As measured, MoTe2 (P63/mmc) at ambient pressure has a highest zone-centre phonon of 290 cm⁻¹ (micro-Raman).
Task: estimate the rev-vdW-DF2 result for 2H-molybdenum(IV) telluride (at 0.5 GPa) (remark: without LO-TO splitting).
Answer: maximum zone-center phonon frequency (no LO-TO splitting) 286 1/cm

Q: What does PET-OMat-S (machine-learned potential) give for GeInSbTe4 in I-4m2?
A: The V/N is 32.2 Å³ per atom.

Q: What does MACE-MPA-0 (machine-learned potential) give for rhombohedral GeNbO$_{4}$ in R$\bar{3}$m, No. 166 (remark: without LO-TO splitting)?
A: The maximum zone-center phonon frequency (no LO-TO splitting) is 562 1/cm.

Measurements on TaCo3 (Pm-3m) find a = 3.647 Å (α, fcc) and a density of 12.25 g/cm³ (α, Cu3Au type, X-ray density, metastable phase, X-ray diffraction).
Q: What does GGA-PBE give for L12 TaCo3 in Pm-3m?
A: The cell length a is 3.631 angstrom, the density is 12.41 g cm⁻³ and the mean NN distance is 2.568 angstrom.

As measured, unstrained PbO (P4/nmm) has a volume of 19.65 Å³/atom (30 K, diffraction).
Q: What does rev-vdW-DF2 give for alpha-plumbous oxide (-1.5% biaxial strain in the (001) plane)?
A: The V/N is 20.4 Å³ per atom.

As measured, NbCo2 (Fd-3m) has a formation enthalpy of -13.7 kcal/mol (298 K).
Q: What does GGA-PBE give for C15 NbCo$_{2}$?
A: The formation energy per atom is -0.17 eV atom⁻¹.

Q: What does GGA-PBE give for Cu2Mn2AsSb in P21/m (-3% uniaxial strain along [100])?
A: The density of states within about 0.4 eV of the Fermi energy is 0.576 states/eV per atom, the degree of spin polarisation around E$_{F}$ is -34.07 %, the highest spin moment of any atom is 3.507 μB, the energy relative to the unstrained structure is 4.449 meV atom⁻¹ and the σ$_{uniaxial}$ (tensile > 0) is -3.077 GPa.

Q: What does GGA-PBE give for trigonal Si$_{3}$C$_{2}$Ge in P3m1, No. 156?
A: The V/N is 13.1 Å³ per atom.

Task: estimate the GGA-PBEsol result for monoclinic BaSrGa$_{4}$Te$_{8}$ in C2, No. 5 (+1.5% uniaxial strain along [001], other dimensions held).
Answer: calculated VBM–CBM gap 0.19 eV

Q: What does r²SCAN give for Ag2V3BiO8 in P2/c?
A: The highest spin moment of any atom is 1.760 μB.

Task: estimate the MACE-MPA-0 (machine-learned potential) result for Ir3NiSi8 in Pmmm.
Answer: compression modulus 178 GPa

Q: What does SCAN give for a 2D form of GST-124 (GeSb$_{2}$Te$_{4}$) (remark: doubtful)?
A: The ionization potential (IP) is 4.63 eV.

Task: estimate the r²SCAN result for trigonal RhCo$_{2}$ in P$\bar{3}$m1, No. 164.
Answer: magnetization M 1.51 Bohr magnetons per atom

Q: What does GGA-PBE give for tetragonal CsAgO in I4/mmm, No. 139?
A: The calculated VBM–CBM gap is 1.56 eV.

Task: estimate the vdW-DF-cx result for Co3In2 in P-3m1 (remark: not the ground state).
Answer: formation energy per atom 0.25 eV atom⁻¹

Task: estimate the WC result for trigonal PdPt$_{2}$ in P$\bar{3}$m1, No. 164.
Answer: V/N 15.0 Å³ per atom

Q: What does r²SCAN give for trigonal titanium orthosilicate (TiSiO$_{4}$) in P$\bar{3}$m1, No. 164?
A: The formation energy per atom is -3.06 eV atom⁻¹.

Q: What does GFN1-xTB (tight binding) give for monoclinic Ru$_{3}$IrO$_{8}$ in P2/m, No. 10 (remark: without LO-TO splitting)?
A: The maximum zone-center phonon frequency (no LO-TO splitting) is 586 1/cm.

Q: What does GGA-PBEsol give for W3Mo in P2/m (+1.5% shear strain between [001] and [010]) (remark: doubtful: the differences between the cells may be largely numerical noise or rounding)?
A: The density of states within about 0.2 eV of the Fermi energy is 0.473 states/eV per atom and the mean carrier speed at the Fermi energy is 7.519 10⁵ m/s.

Q: What does PET-OMat-S (machine-learned potential) give for orthorhombic Pb$_{3}$SnTe$_{4}$ in Cmmm, No. 65?
A: The compression modulus is 37 GPa.

Task: estimate the GGA-PBEsol result for 15R-carborundum (+1.5% biaxial strain in the (0001) plane, other dimensions held).
Answer: mean NN distance 1.898 angstrom, shortest center-to-vertex distance in the Si coordination polyhedron 1.895 angstrom and maximum first-shell Si–neighbour separation r$_{max}$ 1.911 angstrom

Q: What does MS2 give for tetragonal VW$_{2}$Ge$_{3}$Si$_{3}$ in I4mm, No. 107 (remark: doubtful: it includes the strain energy of another functional's geometry)?
A: The formation energy per atom is -0.16 eV atom⁻¹.

In the lab, Ge2Sb2Te5 (P-3m1) shows a formation enthalpy of -96.16 kJ/mol (layered tetradymite-like, 298 K, silver-saturated, extrapolated from 455-505 K, EMF of galvanic cells).
Q: What does rev-vdW-DF2 give for hexagonal GST225 in P$\bar{3}$m1, No. 164?
A: The formation energy per atom is -0.11 eV atom⁻¹.

Task: estimate the PET-OMAD-S (machine-learned potential) result for hexagonal AuAg$_{3}$In$_{2}$ in P$\bar{6}$m2, No. 187.
Answer: V/N 18.6 Å³ per atom